Crystal, Symmetry, System, Theory, Atomic volume [A^3/atom], experiment
WMoO6, P4212, -, DFT-PBEsol, 13.3, -
CoPt, Pm-3m, -, SCAN, 13.5, CoPt (P4/mmm): volume = 13.34 Å³/atom (diffraction)
TaVS5, I4mm, -, DFT-PBEsol, 31.0, -
Ba2HfO4, I4/mmm, at 4 GPa, MACE-MPA-0 (machine-learned potential), 16.6, -
Fe, Fm-3m, -, MEAM (force field), 11.8, volume = 11.58 Å³/atom (diffraction)
cadmium sulfide, P3m1, +3% biaxial strain in the (0001) plane, Stillinger-Weber (force field), 26.0, unstrained CdS (F-43m): volume = 24.81 Å³/atom (diffraction)
ordered In0.25Al0.75P0.5As0.5, Pmm2, +0.8% uniaxial strain along [100], MACE-MPA-0 (machine-learned potential), 23.4, -
B20 manganese monosilicide, -, -, SevenNet-l3i5 (machine-learned potential), 11.5, volume = 11.82 Å³/atom (diffraction)